Calculated properties

Formula	Symmetry	Case	Functional	Calculated width of the largest electronic gap close to E_F [eV]	Calculated HOMO-LUMO energy gap ΔE_HL [eV]	measured
Tl2As2SnS6	P-3	-	r²SCAN	1.267	1.267	optical gap = 1.68 eV (at an unstated temperature, by diffuse reflectance)
Mg2O3Zn	P-3m1, no. 164	N_O defect (next to 3 Mg and 3 Zn), under +3% of biaxial strain in the (0001) plane ({111} on the underlying cubic axes), 1 in 12	LDA	2.316	0.000	-
PbSb2O6-type O6Sb2Sr	-	neutral Vac_O defect, 27-atom cell	RPBE	1.728	1.728	undoped O6Sb2Sr (P-31m): band gap = 5.0 eV (powder, optical)
MoS2Se6W3	Pm, no. 6	neutral Mo_W defect (site 2 of 3), 24-atom cell	LDA	0.722	0.722	-
AuBr2IRb	P-1, no. 2	-	HSE06@PBE	1.351	0.872	-
ClNaO6Sr2	Fm-3m, no. 225	neutral Vac_O defect, 40-atom cell	HSE06@PBE	2.434	2.434	-
GeSi	P1, no. 1	-	GFN1-xTB (tight binding)	0.248	0.248	Si0.5Ge0.5 (alloy, amorphous): optical gap = 1.43 eV (film, hydrogenated a-Si,Ge:H, about 50 at.% Ge, magnetron sputtered, Tauc plot)
GaIn3S2Se2	P3m1, no. 156	-	HSE06@PBE	1.128	1.128	-